Computed values

According to DFT (PBEsol), the (101) surface of NaAlPo2 [I4/mcm] (8.0 Å film) has a theoretical energy gap of 1.24 eV.
According to HSE06 hybrid DFT, Cu3Si2Sr [P63/mmc, hexagonal] has a theoretical energy gap of 0.00 eV.
At the TASK level, a (11-20)-oriented surface of AlAs3Ga3P [P3m1, trigonal] (t_film = 9.9 Å) shows a theoretical energy gap of 2.18 eV.
At the HSE06 hybrid DFT level, a (010)-oriented surface of BiLuO4 [C2/c, monoclinic] (t_film = 16.4 Å) shows a theoretical energy gap of 2.35 eV.
According to HISS, a (110)-oriented surface of ordered IrIn0.2Ga0.8 [P4/mmm, tetragonal] (t_film = 8.5 Å) has a theoretical energy gap of 0.00 eV.
According to HSE12s, a (001)-oriented surface of Ag2Mg4Sr [P42/mnm, tetragonal] (t_film = 11.4 Å) has a theoretical energy gap of 0.00 eV.
At the HSE06 hybrid DFT level, a (110)-oriented surface of MoRh4 [I4/m, tetragonal] (t_film = 8.5 Å) shows a theoretical energy gap of 0.00 eV.
According to BEEF-vdW, Co2Ge3 [C2/c, monoclinic] has a theoretical energy gap of 0.00 eV.
According to N12, the (11-20) surface of BaCuSb [P63/mmc] (6.8 Å film) has a theoretical energy gap of 0.42 eV.
According to WC, HfN3Ti2 [C2/m, monoclinic] has a theoretical energy gap of 0.00 eV.
According to MS0, the (11-20) surface of SrCaNI [R-3m] (9.6 Å film) has a theoretical energy gap of 1.31 eV.
At the HSE06 hybrid DFT level, a (100)-oriented surface of AlPd2 [I4/mmm, tetragonal] (t_film = 13.2 Å) shows a theoretical energy gap of 0.00 eV.
At the r2SCAN+D3(BJ) level, a sheet of Se2Te [R-3m, rhombohedral] (5 monolayers) shows a theoretical energy gap of 0.33 eV.
According to DFT-LDA, the (010) surface of In2PAs [Cm] (4.2 Å film) has a theoretical energy gap of 1.68 eV.
At the HSE06 hybrid DFT level, a (101)-oriented surface of AuGaSe2 [I-42m, tetragonal] (t_film = 5.1 Å) shows a theoretical energy gap of 2.66 eV.
At the HSE06 hybrid DFT level, Mg2SSe4Zn3 [Imm2, orthorhombic] shows a theoretical energy gap of 2.80 eV.
At the AM05 level, Ge2PdPtS8 [C2/m, monoclinic] shows a theoretical energy gap of 0.57 eV.
According to LC-ωPBE+SOC, Ga3InS2Te2 [Cm, monoclinic] has a theoretical energy gap of 4.51 eV.
According to r2SCAN meta-GGA, Rb3O4F [I4/mmm] has a theoretical energy gap of 0.00 eV.
At the HSE06 hybrid DFT level, a (001)-oriented surface of GdRu4Sn6 [I-42m, tetragonal] (t_film = 9.8 Å) shows a theoretical energy gap of 0.00 eV.
According to HSE06 hybrid DFT, a (11-20)-oriented surface of CoFe5Mn2 [P-6m2, hexagonal] (t_film = 4.9 Å) has a theoretical energy gap of 0.00 eV.
At the DFT-LDA level, the (101) surface of Ag2HgBr4 [I-42m] (5.4 Å film) shows a theoretical energy gap of 2.02 eV.
At the r2SCAN+rVV10 level, C2Ni5Pd [C2, monoclinic] shows a theoretical energy gap of 0.00 eV.
Experimentally, bulk CeSi2 (I41/amd) has a band gap of 0 eV (a metal, no gap). According to HSE06 hybrid DFT, a (110)-oriented surface of CeSi2 [I41/amd, tetragonal] (t_film = 7.1 Å) has a theoretical energy gap of 0.00 eV.